Task: estimate the r²SCAN result for LuMnN in P4/nmm.
Answer: mean atomic volume 14.1 Å^3/atom

Task: estimate the r²SCAN result for WSi2P2 in P63/mmc.
Answer: mean atomic volume 17.9 Å^3/atom

In experiments on BaSi2B2O8 (Pnma), the volume is 11.57 Å³/atom (diffraction).
Task: estimate the r²SCAN result for BaSi2B2O8 in P-3.
Answer: mean atomic volume 12.2 Å^3/atom

Q: What does HSE06 give for IrLiSbSc in F$\bar{4}$3m?
A: The mean atomic volume is 16.3 Å^3/atom.

Task: estimate the r²SCAN+rVV10 result for CdN$_6$Sn$_3$Zn$_2$ in C222.
Answer: mean atomic volume 14.0 Å^3/atom

When VTe2 (C2/m) is measured, the volume is 24.47 Å³/atom (diffraction).
Q: What does r²SCAN+rVV10 give for vanadium ditelluride (VTe$_2$) in P$\bar{3}$m1?
A: The mean atomic volume is 25.8 Å^3/atom.

Task: estimate the PBEsol result for B$_{34}$BiHgSc$_7$Zr$_{11}$ in P3m1.
Answer: mean atomic volume 10.7 Å^3/atom

Task: estimate the r²SCAN+rVV10 result for La2Al2Si2As in R-3m.
Answer: mean atomic volume 23.8 Å^3/atom

Q: What does r²SCAN give for SbSi$_2$Y$_2$ in R$\bar{3}$m?
A: The mean atomic volume is 23.1 Å^3/atom.

Q: What does r²SCAN give for Nb$_3$Pd$_2$S$_4$Se$_2$ in R3m?
A: The mean atomic volume is 18.1 Å^3/atom.

Q: What does r²SCAN+rVV10 give for FeGeW in F$\bar{4}$3m?
A: The mean atomic volume is 14.4 Å^3/atom.

Task: estimate the r²SCAN result for Al$_2$BeN$_4$Sn in Pmn2$_1$.
Answer: mean atomic volume 10.7 Å^3/atom

Q: What does r²SCAN give for Zr6Pb3C4 in P-6m2?
A: The mean atomic volume is 17.9 Å^3/atom.

Experimentally, V6O11 (P-1) has a volume of 10.00 Å³/atom (diffraction).
Task: estimate the r²SCAN+U result for V6O11 in P-1.
Answer: mean atomic volume 10.1 Å^3/atom

Q: What does r²SCAN+rVV10 give for Al$_3$GaSb$_4$ in R3m?
A: The mean atomic volume is 29.0 Å^3/atom.

Task: estimate the r²SCAN result for B$_5$Nb$_2$PtRe in P$\bar{3}$m1.
Answer: mean atomic volume 10.2 Å^3/atom

Q: What does r²SCAN+rVV10 give for Cs2CuVTe4 in Fddd?
A: The mean atomic volume is 37.2 Å^3/atom.

Task: estimate the r²SCAN result for BaAlSi in P63/mmc.
Answer: mean atomic volume 27.8 Å^3/atom

Q: What does PBEsol give for La$_2$N$_9$Ti$_2$Zr$_4$ in C2/m?
A: The mean atomic volume is 13.1 Å^3/atom.

Task: estimate the r²SCAN+U result for GeMoO$_4$ in P2$_1$/c.
Answer: mean atomic volume 10.4 Å^3/atom

Task: estimate the r²SCAN result for Al$_3$Fe$_2$ in I4/mmm (ISPIN = 1).
Answer: mean atomic volume 12.1 Å^3/atom

Task: estimate the r²SCAN result for O$_6$Si$_2$Ti in Pbca.
Answer: mean atomic volume 11.6 Å^3/atom

Task: estimate the r²SCAN result for Ba$_3$Bi$_2$O$_8$ in R$\bar{3}$m.
Answer: mean atomic volume 18.6 Å^3/atom

Task: estimate the r²SCAN+rVV10 result for CsScTe$_2$ in P$\bar{3}$m1.
Answer: mean atomic volume 35.7 Å^3/atom

Task: estimate the r²SCAN result for Hf$_5$N$_5$Ti in C2/m.
Answer: mean atomic volume 12.2 Å^3/atom

Task: estimate the r²SCAN result for Ni9RuCu2 in P-3m1.
Answer: mean atomic volume 11.0 Å^3/atom

Q: What does r²SCAN give for Pd$_9$Si$_2$Zn$_8$ in P4/mmm?
A: The mean atomic volume is 14.2 Å^3/atom.

Q: What does r²SCAN+rVV10 give for La3Zn22 in I41/amd?
A: The mean atomic volume is 16.4 Å^3/atom.

Task: estimate the r²SCAN result for CSb$_2$Ti$_2$ in P$\bar{3}$m1.
Answer: mean atomic volume 19.1 Å^3/atom

Task: estimate the r²SCAN+rVV10 result for BaTa2Se4 in Pbcn.
Answer: mean atomic volume 24.9 Å^3/atom

Task: estimate the r²SCAN result for AlBe$_{16}$Zr$_2$ in R3m.
Answer: mean atomic volume 9.8 Å^3/atom

Q: What does r²SCAN+rVV10 give for Hg$_4$MgS$_4$Se in P2$_1$?
A: The mean atomic volume is 25.5 Å^3/atom.